Computed values

- ZrSnSe3S, ultrathin sheet: GGA-PBEsol (remark: doubtful) WF 5.85 eV
- Hf2ZrTiTe8 (P2/m): GGA-PBE (remark: doubtful: it includes the strain energy of another functional's geometry) ΔHf -0.78 eV atom⁻¹
- HgZn3S4 (P-4m2), Cu on the Hg site, at a (001) biaxial strain of +1.2% (ordered structure's axes), site fraction 1/4: GGA-PBEsol (remark: doubtful) net magnetic moment of the simulation cell (spin only) 0.407 Bohr magnetons, maximum atom-resolved spin moment 0.136 Bohr magnetons
- MgZnO2 (Pmc21), (010) surface, 17.0 Å film: HSE06@PBE calculated band gap Eg 3.67 eV; vs experiment: MgZnO2 (alloy, P63mc): band gap 4.5 eV (film)
- chalcopyrite CdGeAs2 (I-42d), (110) surface, 8.6 Å film: BLYP (remark: doubtful: it includes the strain energy of another functional's geometry) E_surf 0.29 J m-2
- tin disulfide (Fd-3m), (001) surface, film thickness 5.2 Å: GGA-PBEsol E_vac − E_VBM 5.91 eV; vs experiment: SnS2 (2H polytype, hexagonal layered, P-3m1): ionisation energy 6.44 eV (single crystal, (001) face, 300 K, XPS valence band and secondary electron cut-off)
- potassium nitrate phase IV, (010) surface, film thickness 7.9 Å: PBE+D3(BJ) CBM depth below vacuum 3.57 eV
- NbMoS4, ultrathin sheet, in-plane strain εxx = εyy = -1%: GGA-PBE WF 5.98 eV
- Al2SbAs (P-4m2): GGA-PBE calculated band gap Eg 0.70 eV
- bismuth disulfide (C2/m): GGA-PBEsol average volume per atom 23.2 Å³/atom
- 2H-WS2 (P63/mmc), sheet, 2 layers: PBE0@PBE calculated lowest direct bandgap 3.012 eV; vs experiment: WS2 (P63/mmc): smallest direct gap 1.97 eV (roughly, as the A exciton's energy, at an unstated temperature, by spectroscopic ellipsometry, on exfoliated multilayer flakes)
- MnCoPdNi (Pmm2), (110) surface, film thickness 4.2 Å: GGA-PBEsol DOS within ~0.2 eV of EF 1.114 states/eV per atom, spin polarization around the Fermi energy -62.82 %, maximum atom-resolved spin moment 3.703 Bohr magnetons
- Ir3Co7 (P3m1): SevenNet-l3i5 (machine-learned potential) ΔHf 0.04 eV atom⁻¹
- Ru2Cl3Br3 (Amm2), Pt on the Ru site, sublattice concentration 1/8: rVV10 unit cell dimension a 5.882 Å, unit cell dimension b 10.84 Å, lattice parameter c 6.255 Å, mean dopant-site bond length (CN = 6) 2.490 Å, relative change in mean atomic volume 1.264 %
- ZnSiBi2 (R3m), (11-20) surface, film thickness 4.5 Å: GGA-PBE average distance from each atom to its closest neighbor 2.640 Å, slab thickness between the outermost nuclei 3.367 Å, shortest interatomic distance 2.603 Å
- MgZnSiO4 (Imma), neutral O vacancy (next to 1 Mg, 1 Si and 2 Zn), 28 atoms per supercell: GGA-PBEsol calculated widest DOS gap near the Fermi level EF 1.285 eV, calculated HOMO-LUMO gap 1.285 eV
- ZrTiSe2Te2 (Pm), P on the Se site (next to 2 Ti and 1 Zr), sublattice concentration 1/8: optB88-vdW DOS within ~0.4 eV of EF 0.319 states/eV per atom
- IrAl3 (C2/m), (010) surface, film thickness 7.3 Å: GGA-PBEsol average distance from each atom to its closest neighbor 2.584 Å, slab thickness between the outermost nuclei 5.997 Å, shortest interatomic distance 2.526 Å
- K3AuSi3Ge (Pmn21): WC (remark: doubtful: it includes the strain energy of another functional's geometry) ΔHf -0.18 eV atom⁻¹
- ScAlO3 (C2/m), (001) surface, 17.3 Å film: GGA-PBEsol E_vac − E_VBM 6.48 eV
- Mn4Ru2SiGe (P-4m2): SevenNet-l3i5 (machine-learned potential) formation energy referenced to the F-43m phases of Mn2RuSi and Mn2RuGe 7.989 meV/atom
- rock-salt scandium phosphide, (110) surface, film thickness 5.6 Å: PET-OMat-S (machine-learned potential) E_surf 1.61 J m-2
- Li2TaNbO6 (R3), neutral Ta vacancy, 40 atoms per supercell: GGA-PBE net magnetic moment of the simulation cell (spin only) 4.999 Bohr magnetons, maximum atom-resolved spin moment 0.821 Bohr magnetons
- hafnium silicate (F-43m), (110) surface, film thickness 11.7 Å: LDA CBM depth below vacuum 5.02 eV
- PtSi4 (P4/nbm): GGA-PBE min. optical phonon freq. at Γ (imag. as negative) 116.7 cm^-1
- zinc-blende cobalt mononitride, (110) surface, film thickness 4.5 Å: PW91 WF 5.13 eV
- Hf3TiN4 (Pm-3m), neutral antisite Ti on the Hf sublattice, 32 atoms per supercell: LDA DOS within ~0.4 eV of EF 0.362 states/eV per atom
- NaMgAs (P4/nmm), (101) surface, film thickness 11.2 Å: GGA-PBEsol average distance from each atom to its closest neighbor 2.745 Å, slab thickness between the outermost nuclei 10.94 Å, shortest interatomic distance 2.545 Å
- TaMo (R-3m), neutral Mo vacancy (next to 6 Mo and 2 Ta), supercell of 32 atoms, under tantalum-rich conditions: SevenNet-l3i5 (machine-learned potential) defect formation energy 2.41 eV
- MgCd3ZnTe5 (R3m), (11-20) surface, film thickness 6.8 Å: GGA-PBEsol calculated lowest direct bandgap 1.702 eV
- GeSi2 (P3m1): HSE06@PBE calculated lowest direct bandgap 1.856 eV
- C49 titanium disilicide, (001) surface, film thickness 5.3 Å: PW91 DOS within ~0.2 eV of EF 0.514 states/eV per atom